DFT results

We ran r²SCAN on CeMg2Si2-type BaPd2As2 and found that its frequency of the lowest Γ-point optical mode (negative values denote imaginary frequencies) is 74.57 cm-1.
We ran rigid-ion Morse (force field) on high-temperature clinoenstatite (magnesium metasilicate) and found that its volume per atom is 11.0 Å^3/atom. In experiments on MgSiO3 (Pbca), the volume is 10.41 Å³/atom (diffraction).
When HfTiN2Cl2 (space group Pmm2) is calculated with PBE+D3(BJ) (remark: doubtful), the m_h* (harmonic average over directions) is 0.412 m0.
We ran GGA-PBEsol on fcc tin (-1.2% strain applied along the [111] axis) (remark: doubtful: the k-mesh, or the interpolation on it, may be too coarse) and found that its cell length a is 4.743 Å, its crystal density is 7.391 g/cm^3, its avg. NN distance r_NN is 3.332 Å, its shortest Sn–neighbor distance in the first coordination shell is 3.332 Å, its longest center-to-vertex distance in the Sn coordination polyhedron is 3.375 Å and its mean transverse normal strain is 0.729 %. In experiments on unstrained Sn (A5, I41/amd), the density is 7.3 g/cm³ (298 K).
When selenium (Se) (space group No. 12) is calculated with LAK (remark: doubtful), the density of states N(E) averaged over approximately E_F ± 0.2 eV is 0.116 states/eV per atom.
When CuSnO2 (space group No. 99) (with the lattice vectors of CdSnO2) is calculated with rev-vdW-DF2, the avg. NN distance r_NN is 2.076 Å and the average nearest-neighbor distance at the 4-coordinate Cu site is 2.007 Å.
We ran PET-OMat-S (machine-learned potential) on ordered W0.5Mo0.5N (space group No. 164) ((0001) plane strained biaxially by +0.8%) and found that its volume per atom is 10.2 Å^3/atom.
We ran LDA on ordered GaSe0.625S0.375 (space group No. 156) ((0001) plane strained biaxially by -4.5%) and found that its computed band gap is 1.44 eV.
When ordered Cd0.5Zn0.5S (space group No. 160) is calculated with PET-MAD-S 1.6 (machine-learned potential), the frequency of the lowest Γ-point optical mode (negative values denote imaginary frequencies) is 52.95 cm-1.
We ran PET-MAD-S 1.6 (machine-learned potential) on SnPbSi2P2As2 (space group Cm) (remark: doubtful: it relaxed to a cell whose proportions differ from the given one's by over 8%) and found that its frequency of the lowest Γ-point optical mode (negative values denote imaginary frequencies) is 24.39 cm-1.
We ran PET-OMat-S (machine-learned potential) on Cu3Se2Te (space group No. 156) and found that its volume per atom is 21.4 Å^3/atom.
We ran GGA-PBEsol on Na5InGe2 (space group No. 11) (-0.8% strain applied along the [100] axis) (remark: doubtful: the average over energy may be far from the value at the Fermi level itself, and can even change the other way) and found that its density of states N(E) averaged over approximately E_F ± 0.4 eV is 0.174 states/eV per atom.
When lithium copper vanadate (LiCuVO4) (space group No. 74) ((010) plane strained biaxially by -3%) is calculated with GGA-PBEsol, the cell length a is 5.468 Å, the lattice parameter b is 5.868 Å, the unit-cell parameter c is 8.449 Å, the crystal density is 4.543 g/cm^3, the avg. NN distance r_NN is 1.799 Å and the shortest O–neighbor distance in the first coordination shell is 1.673 Å. Experimentally, LiCuVO4 (orthorhombic, Imma) has a = 5.662, c = 8.758 Å (Imma setting, diffraction, on the paper's own axes).
We ran GGA-PBEsol on Li5SbO5 (space group No. 12) (+1.5% strain applied along the [001] axis) and found that its frequency of the lowest Γ-point optical mode (negative values denote imaginary frequencies) is 159.2 cm-1, its mean clamped-ion dielectric constant is 3.291 and its direction-averaged n(0) is 1.814.
We ran PBE+D3(BJ) on SnPtS4 (space group P2/m) and found that its crystal density is 6.105 g/cm^3, its avg. NN distance r_NN is 2.428 Å, its cell length a is 5.302 Å, its lattice parameter b is 3.628 Å, its unit-cell parameter c is 6.251 Å and its β (conventional cell) is 90.77 °.
We ran GGA-PBE on Ti3V3Al2C4 (space group No. 164) (remark: doubtful: it includes the strain energy of another functional's geometry) and found that its heat of formation is -0.72 eV per atom.